[PBE] LiInSeTe (space group I212121), (001) plane strained biaxially by +1.5%: atomic volume = 30.7 A^3/atom
[PBE] In3PSb2 (space group Fmm2) (remark: doubtful: the cell's symmetry or starting geometry may have kept it from a lower structure): DOS near E_F (about ±0.4 eV) = 0.553 states/eV per atom, energy relative to the ordered I4/mmm structure = -0.020 meV per atom
[LDA] elpasolite Cs2KYF6: lowest zone-center optical phonon frequency (negative if imaginary) = -69.05 cm⁻¹, mean electronic dielectric constant ε_∞ = 2.342, static refractive index n(0) averaged over directions = 1.530, Δn (n_e − n_o) = 0.000
[PET-OMAD-S (machine-learned potential)] BiSbSe3, sheet: formation enthalpy = -0.30 eV per atom
[PBEsol] titanium disulfide, two-dimensional crystal, with the lattice vectors of SnS2: orientationally averaged effective hole mass (harmonic average) = 0.164 m_0
[LDA] PtPd2IrSi4 (space group Pm) (remark: doubtful: the k-mesh, or the interpolation on it, may be too coarse): DOS near E_F (about ±0.2 eV) = 0.261 states/eV per atom
[HSEsol] PbHgS2 (space group R-3m): calculated band gap = 0.68 eV
[PBEsol] In2AlBN4 (space group Cm): density = 5.873 g/cm3, mean distance to the closest neighbouring atom = 1.791 Å, length of lattice vector a = 11.40 Å, cell length b = 3.173 Å, c = 5.611 Å, lattice angle β of the conventional cell = 115.6 degrees
[PBE+D3(BJ)] TaMo3S5Te3 (space group Pm), (001) plane strained biaxially by -3.6%: DOS near E_F (about ±0.4 eV) = 0.286 states/eV per atom, strain energy per atom = 37.53 meV per atom, average in-plane stress (σ_xx + σ_yy)/2 (tensile > 0) = -8.881 GPa
[PET-OMat-S (machine-learned potential)] silica (space group Pbca): atomic volume = 8.3 A^3/atom; vs experiment: SiO2 (P3221): volume = 12.56 Å³/atom (298 K, diffraction)
[LDA] Na2Cu4S3 (space group C2/m) (remark: doubtful: it includes the strain energy of another functional's geometry): formation enthalpy = -0.58 eV per atom
[r2SCAN] rutile NiF2 (space group P42/mnm), -1.6% biaxial strain in the (001) plane: atomic volume = 10.8 A^3/atom; vs experiment: unstrained NiF2 (P42/mnm): volume = 11.11 Å³/atom (diffraction)
[r2SCAN] zinc oxide (space group F-43m), (111) plane strained biaxially by -1.5%: calculated minimum vertical band gap = 1.143 eV; vs experiment: unstrained ZnO (zinc blende, F-43m): band gap = 3.27 eV
[r²SCAN+rVV10] HfGeTi2O8 (space group Pmm2): formation enthalpy = -2.95 eV per atom
[vdW-DF2] MnBi2Se2Te2, two-dimensional crystal: ionization energy = 5.56 eV
[LAK] AuInTeSe (space group R3m) (remark: doubtful: it includes the strain energy of another functional's geometry): formation enthalpy = -0.18 eV per atom
[r²SCAN+D3(BJ)] PbZnNCl (space group P3m1): CBM effective mass = 0.34 m_0
[rev-vdW-DF2] WMo3S8 (space group P-6m2): orientationally averaged effective hole mass (harmonic average) = 0.786 m_0
[PET-OMat-S (machine-learned potential)] MgPbO2, two-dimensional crystal, strained +4% along both in-plane axes: strain energy per atom = 34.47 meV per atom, mean normal membrane stress (tension positive) = 9.382 N/m
[PBE] layered hexagonal aluminum nitride, [0001] axis strained uniaxially by +1.2%: strain energy per atom = 0.831 meV per atom, σ (uniaxial, tension positive) = 2.297 GPa
[optB88-vdW] ZnAl2GeO6 (space group P-3m1) (remark: doubtful: it includes the strain energy of another functional's geometry): formation enthalpy = -2.43 eV per atom
[PET-OMAD-S (machine-learned potential)] Cd2ZnS2Se (space group Imm2): atomic volume = 23.9 A^3/atom
[PBE+U] Co3AlF12 (space group Im-3m): maximum site-projected spin moment = 3.350 μ_B
[PBE0@PBE] InS, sheet: calculated band gap = 3.46 eV